First-principles data

Formula  Space group  System  measured  Method  Result
HfAlGe  Cmcm  -  -  PET-OMat-S (machine-learned potential)  volume 18.1 A^3/atom
In$_{2}$ZnZr$_{3}$  P4/mmm  -  -  r²SCAN  single-crystal elastic constant C33 148.1 GPa; single-crystal elastic constant C44 75.64 GPa; Poisson's ratio from the Hill-averaged bulk and shear moduli 0.295; aggregate compressional wave velocity V$_{P}$ 4.718 km/s; aggregate shear-wave velocity V$_{S}$ 2.544 km/s; elastic Debye temperature θ$_{D}$ 308.4 K
Ni2Pd4Ge3  Amm2  +1% biaxial strain in the (001) plane  -  r²SCAN  distance from nickel to the furthest atom in its first coordination sphere 3.202 Å
AuAgCl$_{4}$  C2/m  +4.5% uniaxial strain along [001]  unstrained AuAgCl4 (C2/c): volume = 24.88 Å³/atom (diffraction)  r2SCAN+D3(BJ)  volume 26.2 A^3/atom